Computed values

PBE gives cubic perovskite HfSrO3 a lowest optical phonon at the zone centre (negative if imaginary) of -37.60 cm⁻¹.

WC predicts that CaCdPt5Zn5 (P3m1) (on the lattice of CaCdNi5Zn5) has a density of states within about 0.4 eV of the Fermi level of 0.371 states/eV per atom.

LDA predicts that CaLi2SiO4 (P-3m1) has a volume of 11 Å³/atom. As measured, CaLi2SiO4 (I-42m) has a volume of 10.33 Å³/atom (diffraction).

MACE-MPA-0 (machine-learned potential) predicts that V4MgO8 (F-43m) has a volume of 12 Å³/atom.